- MgO2Sn [Aem2], two-dimensional crystal, 3-layer: GLLB-SC mean electron mass 0.54 electron masses
- rock-salt TiC [Fm-3m], (001) surface, 17.2 Å film: r2SCAN work function 4.57 eV [experimental value: work function = 3.8 eV ((001) face, experiment quoted from Oshima et al.)]
- InLa12Mg2Pb [P1]: PET-OMat-S (machine-learned potential) energy of formation -0.16 eV per atom
- AlN6Sc5 [C2/m]: PBE volume 11.1 Å³ per atom